Within r2SCAN0, TeO3 (R-3c) is found to have a calculated largest energy gap near the Fermi level of 4.390 eV and a calculated energy of the lowest unoccupied state relative to the highest occupied state of 4.390 eV. Experimentally, it has a band gap of 3.25 eV (VF3-type rhombohedral (phase I, beta-TeO3), powder).